Calculated properties

compound & symmetry & theory & atomic volume [Å^3/atom] & measured \\
\hline
Y3GaS6 & R3, no. 146 & r²SCAN & 23.4 & - \\
HgGe2Bi2 & I4/mmm, no. 139 & r²SCAN+rVV10 & 29.5 & - \\
CaCuP & P63/mmc & r²SCAN & 18.3 & - \\
Au2S & Pn-3m & rev-vdW-DF2 & 24.7 & volume = 21.09 Å³/atom (diffraction) \\